Within rigid-ion Morse (force field), titanium orthosilicate (#31) is found to have a volume of 9.4 Å³ per atom.
Within PBEsol, Al2 Cd1 Pt1 (#164) is found to have a volume of 19.7 Å³ per atom.
Within PBE, cubic perovskite strontium zirconium trioxide is found to have a volume of 14.5 Å³ per atom. Experiment gives SrZrO3 (Pnma) a volume of 13.79 Å³/atom (diffraction).
Within PET-MAD-S 1.6 (machine-learned potential), Ge4 S1 Sn1 Te4 (#160) is found to have a volume of 27.6 Å³ per atom.
MgHg3S3O (P3m1) was studied in MACE-MPA-0 (machine-learned potential), where its volume equals 23.6 Å³ per atom.
Within PBEsol, PdPtGeSi (Pmn21) is found to have a volume of 15.4 Å³ per atom.
B2 NiMn was studied in MEAM (force field), where its volume equals 11.7 Å³ per atom. Experiment gives NiMn (Pm-3m) a volume of 13.23 Å³/atom (diffraction).
Within PBEsol, Heusler FeCo2In is found to have a volume of 12.8 Å³ per atom. In experiments on it, the volume is 11.67 Å³/atom (diffraction).
Within PET-OMAD-S (machine-learned potential), In2GaAlAs3P (Cm) is found to have a volume of 24.7 Å³ per atom.
Co1 Fe4 (#139) was studied in SevenNet-l3i5 (machine-learned potential), where its volume equals 11.8 Å³ per atom.
Ir1 Ni1 Si2 (#25) was studied in PBEsol, where its volume equals 12.4 Å³ per atom.
Hf1 Li2 O6 W1 (#146) was studied in PBE, where its volume equals 10.9 Å³ per atom.